Simulation summary

crystal  symmetry  system  functional  remark  result  expt.
Ta$_{8}$Zn  I4/mmm, no. 139  neutral O interstitial, supercell of 27 atoms, under zinc-rich conditions  DFT-PBEsol  -  formation energy E$_{f}$ -3.7 eV  -
wurtzite-derived Mg$_{2}$PN$_{3}$  -  Ti substitutional on Mg, 1 out of 12  hybrid DFT (HSE06)  -  calculated largest spacing between adjacent energy levels near the Fermi level 2.205 eV; calculated HOMO-LUMO gap 2.140 eV; total spin magnetic moment of the cell 2 Bohr magnetons; maximum local spin moment 1.360 Bohr magnetons  undoped Mg2PN3 (Cmc21): optical gap 5.0 eV (at an unstated temperature, by diffuse reflectance spectroscopy)
V$_{2}$Ir$_{3}$Al  P4/mmm, no. 123  Cd substitutional on Al, 1 out of 4  PET-OMat-S (machine-learned potential)  -  substitutional energy 2.8 eV  -
antiperovskite Ca3TlN  -  point defect Pb_Ca, sublattice concentration 1/24  hybrid DFT (HSE06)  -  density of states within about 0.4 eV of the Fermi energy 0.526 states/eV per atom  -
BaGeP2  I-42d  (110) surface, 20.3 Å film  HISS  doubtful: it includes the strain energy of another functional's geometry  surface energy σ 0.5 J/m²  -
Ga$_{2}$Al$_{2}$P$_{3}$Sb  P3m1, no. 156  -  DFT-PBEsol  -  modulus of rigidity (Hill average) 37.24 GPa; VRH Young's modulus 95.64 GPa; C11 124.8 GPa; C12 54.90 GPa; C13 37.66 GPa  -
LaAgSb$_{2}$  P4/nmm, no. 129  (1 0 0)-oriented surface, t$_{film}$ = 4.4 Å  DFT-PBEsol  doubtful  density of states within about 0.2 eV of the Fermi energy 0.505 states/eV per atom  -
CaMnF$_{6}$  C2/m, no. 12  (1 0 0)-oriented surface, t$_{film}$ = 11.7 Å  DFT (r2SCAN)  -  surface energy σ 0.3 J/m²  -
Co$_{3}$Ni$_{2}$Si$_{5}$  P4/mmm, no. 123  -  PET-OMat-S (machine-learned potential)  without LO-TO splitting  top zone-centre optical mode 361 1/cm  -
CsRb3Cd2Sn2Te8  P222  -  DFT (r2SCAN)  -  formation enthalpy -0.8 eV atom⁻¹  -
Cs$_{4}$RbCuSb$_{2}$  R$\bar{3}$m, no. 166  neutral Sb vacancy, supercell size: 32 atoms  DFT (r2SCAN)  -  total spin magnetic moment of the cell 1 Bohr magnetons; maximum local spin moment 0.044 Bohr magnetons  -
Li$_{2}$SrAsH  Cmcm, no. 63  -  SG4  -  incompressibility 40 GPa  -
BaNi3  P63/mmc  Sr substituting for Ba, 1 in 8  DFT-PBEsol  -  substitutional energy 0.0 eV  -
Ta2MoGa2  P4/mbm  -  DFT (r2SCAN)  -  unit-cell parameter a 6.727 Å; c 3.532 Å; theoretical density 12.41 g/cm³; average distance from each atom to its closest neighbor 2.535 Å; mean interatomic distance between gallium and its 9 nearest neighbouring atoms 2.637 Å  -
ordered W$_{0.5}$Mo$_{0.5}$  P4/nmm, no. 129  (1 0 0)-oriented surface, t$_{film}$ = 8.9 Å  hybrid DFT (HSE06)  -  WF 4.8 eV  -
VRh$_{2}$Ga  I4/mmm, no. 139  (1 0 0)-oriented surface, t$_{film}$ = 5.9 Å  DFT-PBEsol  -  WF 4.6 eV  -
W$_{3}$Cr$_{2}$  P4/mmm, no. 123  (1 1 0)-oriented surface, t$_{film}$ = 8.6 Å  PET-OMat-S (machine-learned potential)  -  surface energy σ 3.1 J/m²  -
Ba$_{2}$Pd$_{3}$AgSb$_{4}$  P$\bar{4}$m2, no. 115  neutral B interstitial, supercell size: 30 atoms  DFT (r2SCAN)  -  density of states within about 0.4 eV of the Fermi energy 0.354 states/eV per atom  -
ScCu3Ga2  P63/mmc  Ti substituting for Sc, 1 in 6  DFT-PBEsol  -  substitutional energy 0.7 eV  -
Mg$_{2}$HfIn  P4/mmm, no. 123  -  hybrid DFT (HSE06)  -  density of states within about 0.4 eV of the Fermi energy 0.362 states/eV per atom  -
Ni$_{3}$Ge  I4/mmm, no. 139  (1 0 0)-oriented surface, t$_{film}$ = 3.6 Å  rev-vdW-DF2  doubtful: it includes the strain energy of another functional's geometry  surface energy σ 2.1 J/m²  -
Nb$_{2}$Sn$_{3}$S$_{7}$Se$_{3}$  Cm, no. 8  free-standing 2D crystal, 2 ML  HISS  doubtful: this k-mesh is coarse for a metal  E$_{vac}$ − E$_{VBM}$ 5.9 eV  -
ordered Sr$_{0.8}$Ca$_{0.2}$O  I4/m, no. 87  (1 1 0)-oriented surface, t$_{film}$ = 22.6 Å  HISS  -  calculated bandgap energy 3.9 eV  -
Y$_{2}$NbIr$_{3}$  P6$_{3}$/mmc, no. 194  Gd substitutional on Y, 1 out of 12  DFT-PBEsol  -  unit-cell parameter a 5.552 Å; c 8.239 Å; avg. dopant–NN distance (16 neighbors) 3.190 Å; atomic volume change ΔΩ/Ω$_{0}$ 0.060 %  -